{"formula": "cubic HfIr3", "sg": "Pm-3m, no. 221", "xc": "r2SCAN, from the Fermi surface", "direction-averaged plasma frequency [eV]": 5.95}
{"formula": "cubic Mo3W", "sg": "Fm-3m, no. 225", "xc": "r2SCAN, from the Fermi surface", "direction-averaged plasma frequency [eV]": 7.37}
{"formula": "3R-niobium diselenide", "xc": "r2SCAN, from the Fermi surface", "direction-averaged plasma frequency [eV]": 2.77, "lab value": "NbSe2 (P63/mmc): plasma energy = 2.71 eV (in the basal plane, from the integrated optical conductivity, on a single crystal)"}
{"formula": "tetragonal Pd7Zr", "sg": "P4/mmm, no. 123", "xc": "r2SCAN, from the Fermi surface", "direction-averaged plasma frequency [eV]": 3.98}
{"formula": "hexagonal yttrium disilicide", "xc": "r2SCAN, from the Fermi surface", "direction-averaged plasma frequency [eV]": 7.12}
{"formula": "orthorhombic AlMnZr", "sg": "Amm2, no. 38", "xc": "r2SCAN+rVV10, from the Fermi surface", "direction-averaged plasma frequency [eV]": 2.10}
{"formula": "tetragonal Ba2O9Ta5", "sg": "P4/mmm, no. 123", "xc": "r2SCAN, from the Fermi surface", "direction-averaged plasma frequency [eV]": 3.18}
{"formula": "trigonal Se3Sn2Tl", "sg": "P-3m1, no. 164", "xc": "r2SCAN+rVV10, from the Fermi surface", "direction-averaged plasma frequency [eV]": 3.66}
{"formula": "Ti5Sn3", "sg": "P63/mcm", "xc": "r2SCAN, from the Fermi surface", "direction-averaged plasma frequency [eV]": 2.08}
{"formula": "tetragonal As3NaNi4", "sg": "P4/mmm, no. 123", "xc": "r2SCAN, from the Fermi surface", "direction-averaged plasma frequency [eV]": 4.66}
{"formula": "orthorhombic Ba2Pd2Sn", "sg": "Immm, no. 71", "xc": "r2SCAN+rVV10, from the Fermi surface", "direction-averaged plasma frequency [eV]": 3.67}
{"formula": "cubic Mo3Ta", "sg": "Pm-3n, no. 223", "xc": "r2SCAN, from the Fermi surface", "direction-averaged plasma frequency [eV]": 3.92}
{"formula": "tetragonal NTa2Zr", "sg": "P4/nmm, no. 129", "xc": "r2SCAN, from the Fermi surface", "direction-averaged plasma frequency [eV]": 4.53}
{"formula": "LaNi2Ge2", "sg": "C2/c", "xc": "r2SCAN, from the Fermi surface", "direction-averaged plasma frequency [eV]": 3.22}
{"formula": "trigonal Cu2GaSc3", "sg": "P-3m1, no. 164", "xc": "r2SCAN, from the Fermi surface", "direction-averaged plasma frequency [eV]": 3.69}
{"formula": "rhombohedral GaRu3Sr2", "sg": "R-3m, no. 166", "xc": "r2SCAN, from the Fermi surface", "direction-averaged plasma frequency [eV]": 4.53}